Computed values

crystal, space group, system, functional, remark, result, experimental value
Pt4YK, R-3m, -, PBEsol, -, formation energy -0.68 eV/atom, -
TaRbTeO6, P-31c, pair: Ta Te, a learned potential, -, "cost of the cheapest exchange of two atoms by a learned potential, in cells that it relaxed and DFT didn't -0.80 eV; height of the lowest other order in the smallest cells, or in any if it lies clearly below the crystal, by a learned potential, in cells that it relaxed and DFT didn't -27 meV per atom", -
Mo2Te3Se, Pm, -, r2SCAN+rVV10, -, density 7.18 g/cm³; energy above competing phases 28 meV/atom; cohesive energy 4.09 eV/atom; states at Fermi level 0.21 per eV per atom, -
tin(II) telluride, Pnma, -, r2SCAN, -, volume 33.7 Å³/atom, SnTe (Fm-3m): volume 31.11 Å³/atom (diffraction)
Ba3Sr2O8F2, C2/m, -, r2SCAN, -, bulk modulus 76 GPa, -
Rh7Hf6As3Te4(11-20), R3, -, r2SCAN, may be polar, surface energy 1.42 J/m2, -
Bi2ZrSc, P-3m1, -, r2SCAN+rVV10, -, formation energy -0.66 eV/atom, -
KCuSe, P63/mmc, -, HSE06, -, calculated band gap 1.35 eV, -
NbAgO2F2, Cmmm, -, HSE06, -, calculated least direct gap 3.07 eV, -
Y2CClF, P3m1, -, r2SCAN+rVV10, -, formation energy -2.29 eV/atom, -
GaFe(20-21), P6/mmm, -, r2SCAN, -, surface energy 1.72 J/m2, -
Zn7Hg7GdLiSe8S8(201), Cm, -, r2SCAN+rVV10, -, surface energy 0.55 J/m2, -
CrAl3Mg8Ag4Te16, P-4m2, -, r2SCAN, the magnetic order is undecided, largest atomic moment 3.30 μB; magnetisation 0.03 T; size of the spin polarisation at Fermi level 100 %; lead of parallel spins over the best other order 0.0 meV per magnetic atom, -
CaFr2At4, I4/mmm, -, "an estimate of Ce³⁺'s light (PBEsol ΔSCF and a learned potential's force constants, scaled to measurement)", -, estimated energy of Ce³⁺'s 5d-4f emission 3.00 eV, -
SbSeS5, P1, -, r2SCAN+rVV10, -, density 3.03 g/cm³; energy above competing phases 106 meV/atom; cohesive energy 2.99 eV/atom, -
N3H12Zn5In2F15, C2, -, r2SCAN, -, net magnetic moment 0.00 μB/atom, -